Calculations on Al₃CuPt₂ in P-3m1, trigonal with MACE-MPA-0 (machine-learned potential) yield a cell volume per atom of 14.1 A^3/atom.
Calculations on beta-NaS in P6₃/mmc, hexagonal with DFT (PBEsol) yield a cell volume per atom of 21.6 A^3/atom. As measured, NaS (R-3m) has a volume of 26.23 Å³/atom (diffraction).
Calculations on AlIn₂P₂As in I-4m2, tetragonal with SG4 yield an average electron effective mass of 0.08 m₀.
With bond-order (force field), we obtain for zincblende ZnTe ([111] axis strained uniaxially by +0.5%) an E_strained − E_unstrained of 0.146 meV atom⁻¹ and a stress along the uniaxial loading direction (positive for tension) of 0.343 GPa.
With BEEF-vdW, we obtain for ZnO in R3m a cell volume per atom of 12.6 A^3/atom. As measured, ZnO (P63mc) has a volume of 11.90 Å³/atom (298 K, diffraction).
With MACE-MPA-0 (machine-learned potential), we obtain for CoSc₄ in I4/m, tetragonal a K_0 of 56 GPa.
With hybrid DFT (HSE06), we obtain for CuLa₂PS₅ in Ima2, orthorhombic a calculated lowest direct bandgap of 2.777 eV.
Calculations on Ga₂AlCo₃ in P-3m1, trigonal with PET-OMAD-S (machine-learned potential) yield a Voigt–Reuss–Hill shear modulus of 78.59 GPa, a Hill-averaged Young's modulus of 206.1 GPa, a max. Γ phonon freq. (computed cell) of 340.6 1/cm, a mixing energy relative to CoAl and CoGa in the Pm-3m structure of -3.448 meV atom⁻¹, a polycrystalline Poisson's ratio ν (Hill average) of 0.311 and a polycrystalline longitudinal sound velocity of 5.860 km/s.
Calculations on Sc₂GeN in P6₃/mmc, hexagonal with DFT (PBEsol) yield an intrinsic resistivity at 300 K of 23.8 micro-ohm cm.
With DFT (r2SCAN), we obtain for Cu₂BeSiSe₄ in I-42m, tetragonal (remark: without LO-TO splitting) a highest Γ-point phonon frequency of 506 1/cm.
With DFT (r2SCAN), we obtain for Ti3Pt3PbSi2 in Imm2 a harmonic mean of the directional hole effective masses of 0.700 m₀.
With DFT (r2SCAN), we obtain for Zn₂CdCaTe₄ in R3m, rhombohedral a harmonic mean of the directional hole effective masses of 0.428 m₀.